DFT results

Within DFT-LDA, a sheet of FePTe3 (uniaxially strained in-plane by +1%, normal to a shortest lattice vector) is found to have a mean distance to the nearest neighbour of 2.438 Å, a height between the outermost atoms of 2.941 Å, a shortest distance from P to its first shell of neighbours of 2.148 Å, a longest distance from P to its first shell of neighbours of 2.148 Å and a transverse strain in the plane of -0.342 %.

Within PET-OMat-S (machine-learned potential), GaAl2P2Sb (space group P3m1) (remark: without LO-TO splitting) is found to have a highest zone-center phonon frequency of 413 cm-1.

Within PBE+D3(BJ), ordered In0.75Ga0.25Se0.5S0.5 (space group P3m1, No. 156) ((0001) biaxial strain, ε = +3%) is found to have an energy relative to the unstrained cell of 11.26 meV/atom and a mean in-plane stress, positive in tension of 2.269 GPa.

GeBi2Se2Te2 (space group I-4m2, No. 119) was studied in DFT (PBE), where its formation energy equals -0.11 eV/atom.

Within DFT (PBE), Fe2Pt3Co3 (space group P4mm, No. 99) is found to have a net magnetic moment of 1.46 μB/atom.

PbGe2Te3 (space group Immm, No. 71) was studied in PET-OMat-S (machine-learned potential), where its lowest optical phonon at the zone centre (negative if imaginary) equals -96.76 cm⁻¹.

Within PET-OMat-S (machine-learned potential), Hf6CN5 (space group P-3m1) (-0.5% uniaxial strain along [1-100]) is found to have a volume of 11.8 Å³/atom.

In the lab, unstrained RbF (Fm-3m) shows a highest zone-centre phonon of 156 cm⁻¹ (far-infrared reflection). B1 rubidium fluoride (-3% biaxial strain in (110), no Poisson relaxation) was studied in DFT (PBE) (remark: without LO-TO splitting), where its highest zone-center phonon frequency equals 170 cm-1.